chalcopyrite CdSnP₂ (space group No. 122) / GGA-PBEsol / average volume per atom: 25.1 Å3/atom
Cs2PtCl4 (space group P4/mmm) / HSE06@PBE / calculated bandgap energy: 3.62 eV
tetragonal YScInN₃ (space group No. 107), +4.5% equibiaxial strain in (110) / PET-OMat-S (machine-learned potential) / average volume per atom: 14.0 Å3/atom
orthorhombic Ni₄NbZrSi₄ (space group No. 65) / optB88-vdW / ΔH_f: -0.62 eV atom⁻¹
rhombohedral Hf₂V₂N₃ (space group No. 160) / GGA-PBEsol / calculated density: 10.72 g/cm³ / mean nearest-neighbor separation: 2.100 angstrom / a-axis length: 3.048 angstrom / lattice parameter c: 28.93 angstrom / avg. 1NN shell distance (V site): 2.057 angstrom
YFe3 (space group R-3m), +1.5% uniaxial strain along [0001] / GGA-PBEsol / average volume per atom: 14.3 Å3/atom
cubic BaSrRu₂O₆ (space group No. 225), -1.5% equibiaxial strain in (111) / SevenNet-0 (machine-learned potential) / average volume per atom: 12.8 Å3/atom
BP (space group P-6m2), +1% biaxial strain in the (0001) plane / rev-vdW-DF2 (remark: without LO-TO splitting) / highest Γ-point phonon frequency: 929 cm-1; vs lab value: unstrained BP (zinc blende, F-43m): highest zone-centre phonon 794 cm⁻¹ (300 K, Raman scattering)
cubic AgAu₂Sn (space group No. 216) / PET-OMAD-S (machine-learned potential) / ΔH_f: -0.03 eV atom⁻¹
trigonal NbMoN₂ (space group No. 164) / MACE-MPA-0 (machine-learned potential) (remark: without LO-TO splitting) / highest Γ-point phonon frequency: 575 cm-1
tetragonal CuCl (space group No. 141), uniaxial strain ε = +2.4% along [100] / PET-MAD-S 1.6 (machine-learned potential) / elastic strain energy: 0.762 meV per atom / uniaxial normal stress (compression negative): 0.470 GPa
tetragonal LaAlGe (space group No. 109) / GGA-PBEsol / ΔH_f: -0.74 eV atom⁻¹
orthorhombic InGaTeSe (space group No. 46), uniaxial strain ε = +2% along [100] / HSE03 (remark: doubtful: the gap is so narrow that the bands may be crossed or inverted) / calculated bandgap energy: 0.11 eV
PbBi₂Se₄, isolated sheet, uniaxial strain of +2% in the sheet plane, transverse to the shortest primitive vector / WC / VBM depth below vacuum: 6.04 eV
orthorhombic WMoO₅ (space group No. 38), +2.4% equibiaxial strain in (001) / revTPSS / calculated bandgap energy: 0.00 eV
trigonal Tl₂Ga₂SSe₃ (space group No. 156) / PBE+D3(BJ) (remark: without LO-TO splitting) / highest Γ-point phonon frequency: 258 cm-1